Calculated properties

Q: What does PET-OMat-S (machine-learned potential) give for potassium azide [R-3m, No. 166]?
A: The G_H is 4.90 GPa, the Young's modulus E in the Hill approximation is 13.37 GPa, the elastic constant C11 is 21.61 GPa, the elastic constant C12 is 7.91 GPa, the elastic constant C13 is 14.63 GPa and the elastic constant C33 is 45.94 GPa.

Task: estimate the Stillinger-Weber (force field) result for HgZn2S3 [Pmm2, No. 25].
Answer: G_H 23.42 GPa, Young's modulus E in the Hill approximation 63.93 GPa and Hill-averaged Poisson ratio 0.365

As measured, SiO2 (P42/mnm) has a shear modulus of 220 GPa (stishovite (rutile structure), 298 K, isotropic average), a Young's modulus of 531 GPa (ultrasonic sound velocities), a C11 of 453 GPa (stishovite (rutile structure), 298 K), a C12 of 199 GPa (single crystal, Brillouin scattering), a C13 of 204 GPa (stishovite, Brillouin scattering) and a C33 of 775 GPa (stishovite, Brillouin scattering).
Q: What does rigid-ion Morse (force field) give for stishovite (silica) [P42/mnm, No. 136]?
A: The G_H is 144.5 GPa, the Young's modulus E in the Hill approximation is 373.1 GPa, the elastic constant C11 is 458.1 GPa, the elastic constant C12 is 127.2 GPa, the elastic constant C13 is 247.6 GPa and the elastic constant C33 is 601.7 GPa.

Q: What does PET-MAD-S 1.6+D3(BJ) (machine-learned potential) give for CsAlSe2 [Ama2]?
A: The G_H is 7.50 GPa, the Young's modulus E in the Hill approximation is 19.35 GPa, the Hill-averaged Poisson ratio is 0.289, the v_L (polycrystal) is 2.670 km s⁻¹, the aggregate shear-wave velocity V_S is 1.454 km s⁻¹ and the Debye temperature Θ_D from the average sound velocity is 144.7 K.

Q: What does DFT-HSE06 give for Rb3K2CuAs2 [R-3m]?
A: The G_H is 8.44 GPa, the Young's modulus E in the Hill approximation is 21.87 GPa, the elastic constant C11 is 34.11 GPa, the elastic constant C12 is 13.06 GPa, the elastic constant C13 is 4.99 GPa and the elastic constant C33 is 46.51 GPa.

Task: estimate the MACE-MPA-0 (machine-learned potential) result for Re3CdGe2 [P6/mmm, No. 191].
Answer: G_H 55.65 GPa, Young's modulus E in the Hill approximation 148.7 GPa, elastic constant C11 252.4 GPa, elastic constant C12 125.7 GPa, elastic constant C13 91.35 GPa and elastic constant C33 242.9 GPa

Q: What does EAM (force field) give for Pt5PdCu4 [P4/mmm, No. 123]?
A: The G_H is 55.50 GPa, the Young's modulus E in the Hill approximation is 152.8 GPa, the elastic constant C11 is 305.6 GPa, the elastic constant C12 is 148.8 GPa, the elastic constant C13 is 186.8 GPa and the elastic constant C33 is 221.4 GPa.

Task: estimate the Stillinger-Weber (force field) result for ZnHg2SSe2 [Cmc21, No. 36].
Answer: G_H 24.26 GPa, Young's modulus E in the Hill approximation 64.66 GPa, highest Gamma-point phonon wavenumber of the calculated cell 430.5 cm-1, Hill-averaged Poisson ratio 0.333, v_L (polycrystal) 3.661 km s⁻¹ and aggregate shear-wave velocity V_S 1.834 km s⁻¹

Task: estimate the SevenNet-l3i5+D3(BJ) (machine-learned potential) result for GaMoO4F [P4/nmm].
Answer: G_H 41.92 GPa, Young's modulus E in the Hill approximation 109.5 GPa, elastic constant C11 191.8 GPa, elastic constant C12 71.94 GPa, elastic constant C13 54.25 GPa and elastic constant C33 126.1 GPa

Task: estimate the MACE-MPA-0 (machine-learned potential) result for Mg2Zn3S4Se [Cm, No. 8].
Answer: G_H 24.78 GPa, Young's modulus E in the Hill approximation 65.47 GPa, Hill-averaged Poisson ratio 0.321, v_L (polycrystal) 5.258 km s⁻¹, aggregate shear-wave velocity V_S 2.701 km s⁻¹ and Debye temperature Θ_D from the average sound velocity 320.9 K

Task: estimate the MACE-MPA-0 (machine-learned potential) result for ZrCo2Al [Pm-3m, No. 221].
Answer: G_H 51.72 GPa, Young's modulus E in the Hill approximation 139.8 GPa, elastic constant C11 194.9 GPa, elastic constant C12 137.4 GPa, elastic constant C44 76.62 GPa and Hill-averaged Poisson ratio 0.351

Q: What does PET-MAD-S 1.6 (machine-learned potential) give for In3BiSe [P21/m, No. 11]?
A: The G_H is 11.48 GPa, the Young's modulus E in the Hill approximation is 29.73 GPa, the Hill-averaged Poisson ratio is 0.295, the v_L (polycrystal) is 2.421 km s⁻¹, the aggregate shear-wave velocity V_S is 1.305 km s⁻¹ and the Debye temperature Θ_D from the average sound velocity is 137.8 K.

Q: What does SevenNet-l3i5 (machine-learned potential) give for RbKSc2As2O [I4mm, No. 107]?
A: The G_H is 21.48 GPa, the Young's modulus E in the Hill approximation is 53.41 GPa, the elastic constant C11 is 101.2 GPa, the elastic constant C12 is 35.51 GPa, the elastic constant C13 is 14.23 GPa and the elastic constant C33 is 34.29 GPa.

Task: estimate the PET-OMat-S (machine-learned potential) result for Rb2GeClBr3 [Immm, No. 71].
Answer: G_H 7.43 GPa, Young's modulus E in the Hill approximation 19.37 GPa, Hill-averaged Poisson ratio 0.303, v_L (polycrystal) 2.803 km s⁻¹, aggregate shear-wave velocity V_S 1.489 km s⁻¹ and Debye temperature Θ_D from the average sound velocity 149.1 K

Q: What does MACE-MPA-0 (machine-learned potential) give for CsRbAg6TeS3 [Cm, No. 8]?
A: The G_H is 6.04 GPa, the Young's modulus E in the Hill approximation is 15.65 GPa, the highest Gamma-point phonon wavenumber of the calculated cell is 342.4 cm-1, the CsRbAg6Te4–CsRbAg6S4 mixing energy (C2/m endmembers as reference) is 1.428 meV per atom, the Hill-averaged Poisson ratio is 0.296 and the v_L (polycrystal) is 2.152 km s⁻¹.

Task: estimate the PET-OMat-S (machine-learned potential) result for IrCo3Ni2 [P3m1, No. 156].
Answer: G_H 100.6 GPa, Young's modulus E in the Hill approximation 257.6 GPa, elastic constant C11 358.6 GPa, elastic constant C12 139.4 GPa, elastic constant C13 105.1 GPa and elastic constant C33 350.8 GPa